YMgGa (P4/nmm) by PBE -> mean atomic volume 23 A^3/atom; vs experimental value: YMgGa (P-62m): volume = 22.47 Å³/atom (293 K, diffraction)
Sc2CuGa3 (Pmm2) by r2SCAN -> mean atomic volume 17 A^3/atom
Tl2NiSbO5 (P1) by r2SCAN -> mean atomic volume 16 A^3/atom
Sc₂Al₂CO₄ (R3m, rhombohedral) by r2SCAN+rVV10 -> mean atomic volume 11 A^3/atom
BiMgO₂I (P4mm, tetragonal) by PBE -> mean atomic volume 22 A^3/atom
K₂RuO₃ (Cmcm, orthorhombic) by r2SCAN -> mean atomic volume 17 A^3/atom
Hf₂Te (P6₃/mmc, hexagonal) by r2SCAN -> mean atomic volume 24 A^3/atom
K3Cu4F12 (P4/mmm) by r2SCAN -> mean atomic volume 13 A^3/atom